Calculated properties

With DFT-PBEsol, we obtain for orthorhombic YbH2 in Pnma, orthorhombic (+2% strain applied along the [100] axis) (remark: 4f levels left out) a calculated minimum direct band gap of 3.831 eV.
Calculations on monoclinic Na2H2SbI in Pm, monoclinic with DFT-PBE yield a calculated minimum direct band gap of 1.009 eV.
With HSE06@PBE, we obtain for rhombohedral CdZnS2 in R3m, rhombohedral a calculated minimum direct band gap of 2.212 eV.
Experiment gives AgSbS2 (miargyrite, monoclinic, Cc) a band gap of 1.72 eV (powder, diffuse reflectance spectroscopy). With PBE0, we obtain for rhombohedral AgSbS2 in R3m, rhombohedral a calculated minimum direct band gap of 2.186 eV.
With PBE+U, we obtain for cubic PbTiO3 in Pm-3m, cubic a calculated minimum direct band gap of 2.039 eV.
With DFT-PBE, we obtain for tetragonal WMoO6 in P4cc, tetragonal a calculated minimum direct band gap of 0.746 eV.
With PBE+D3(BJ), we obtain for Ga4GeS8 in C2/m a calculated minimum direct band gap of 0.729 eV.
With DFT-PBE, we obtain for alpha-NaS in P-62m, hexagonal (+2% (0001) biaxial strain) a calculated minimum direct band gap of 1.786 eV.
Experimentally, SiP (Cmc21) has a band gap of 1.71 eV. Calculations on monoclinic SiP in C2/m, monoclinic with DFT (LDA) yield a calculated minimum direct band gap of 0.672 eV.
With DFT-PBEsol, we obtain for cubic perovskite KNbO3 (+3% (001) biaxial strain) a calculated minimum direct band gap of 2.028 eV.
Experimentally, Al0.5In0.5N (alloy, wurtzite, P63mc) has an optical gap of 2.56 eV (film, sputtered on sapphire, degenerate n-type 10^20-10^21 cm-3, Burstein-Moss shifted). With DFT (LDA), we obtain for orthorhombic InAlN2 in Pmc21, orthorhombic ((001) biaxial strain, ε_∥ = +2.4%, ε_⊥ = 0) a calculated minimum direct band gap of 1.343 eV.
With HSE06@PBE, we obtain for orthorhombic Si2CN4 in Aea2, orthorhombic (+1.2% (001) biaxial strain) a calculated minimum direct band gap of 5.786 eV.
With HSE06@PBE, we obtain for an atomically thin sheet of MgSn2O3 (uniaxial ε = +1% along the shortest lattice translation) a calculated minimum direct band gap of 3.195 eV.
As measured, MgGeN2 (Pna21) has a band gap of 4.28 eV (film, optical transmittance). With DFT-PBE, we obtain for trigonal MgGeN2 in P3m1, trigonal (+1% (0001) biaxial strain) a calculated minimum direct band gap of 0.170 eV.
In experiments on SrS (Fm-3m), the smallest direct gap is 4.83 eV (NaCl structure, 2 K, at X). Calculations on B1 SrS with HSE03 yield a calculated minimum direct band gap of 3.754 eV.
In experiments on BaS (phase not stated), the smallest direct gap is 3.94 eV (2 K, at X). Calculations on cubic BaS in F-43m, cubic with DFT-r2SCAN yield a calculated minimum direct band gap of 3.700 eV.
Calculations on monoclinic GeSi5N8 in Pm, monoclinic (+3% (001) biaxial strain) with HSE06@PBE yield a calculated minimum direct band gap of 5.356 eV.
With DFT-HSE06, we obtain for rhombohedral ScInAl2O6 in R3, rhombohedral (-1% (11-20) biaxial strain) a calculated minimum direct band gap of 5.263 eV.
With PBE0, we obtain for monoclinic Th2N2BrCl in P21/m, monoclinic a calculated minimum direct band gap of 4.655 eV.
When unstrained SiC (3C, F-43m) is measured, the smallest direct gap is 6.0 eV (298 K). With B3LYP, we obtain for 3C-SiC in F-43m, cubic (shear strain of +1.2% between the [001] and [110] directions) a calculated minimum direct band gap of 6.255 eV.
With DFT-HSE06, we obtain for TiSiO4 in F-43m (on the lattice of ZrSiO4) a calculated minimum direct band gap of 5.126 eV.
Calculations on tetragonal LaAuTi2O6 in P4/mmm, tetragonal (at the lattice parameters of LaAgTi2O6) with r²SCAN+D3(BJ) yield a calculated minimum direct band gap of 2.243 eV.
Calculations on rhombohedral GaAlN2 in R3m, rhombohedral ((11-20) biaxial strain, ε_∥ = +3%, ε_⊥ = 0) with HSE06@PBE yield a calculated minimum direct band gap of 3.380 eV.
With DFT-PBEsol, we obtain for trigonal Zn2SSe in P3m1, trigonal (+0.8% (0001) biaxial strain) a calculated minimum direct band gap of 1.430 eV.
Calculations on orthorhombic SnSi11 in Pmm2, orthorhombic with GW (G0W0@PBEsol) (remark: doubtful: the step to a band edge, which was taken from another method's bands, may not hold here) yield a calculated minimum direct band gap of 0.733 eV.
Calculations on cubic HfSi5N8 in F-43m, cubic with DFT-PBEsol yield a calculated minimum direct band gap of 3.377 eV.
Calculations on an atomically thin sheet of BiAsSe2Te with GLLB-SC yield a calculated minimum direct band gap of 1.853 eV.
With DFT-HSE06, we obtain for an atomically thin sheet of PbPS3 (under an in-plane biaxial strain of +1%) a calculated minimum direct band gap of 2.898 eV.
Calculations on a sheet of W2Te3S with DFT-HSE06 yield a calculated minimum direct band gap of 1.776 eV.
Experimentally, unstrained Bi2Te3 (R-3m) has a smallest direct gap of 0.18 eV. Calculations on Bi2Te3 in R-3m (-1.5% biaxial strain in the (0001) plane) with HSE06@PBE yield a calculated minimum direct band gap of 0.599 eV.
Measurements on unstrained SnS2 (CdI2 type (C6), P-3m1) find a smallest direct gap of 2.88 eV (direct transition, optical absorption). Calculations on berndtite (SnS2) in P-3m1, trigonal (+2% strain applied along the [1-100] axis) with PBE+D3(BJ) yield a calculated minimum direct band gap of 1.527 eV.
Calculations on SrPbZr2O6 in Pmm2 (-1.2% uniaxial strain along [010]) with HSE06@PBE (remark: doubtful: the step to a band edge, which was taken from another method's bands, may not hold here) yield a calculated minimum direct band gap of 4.967 eV.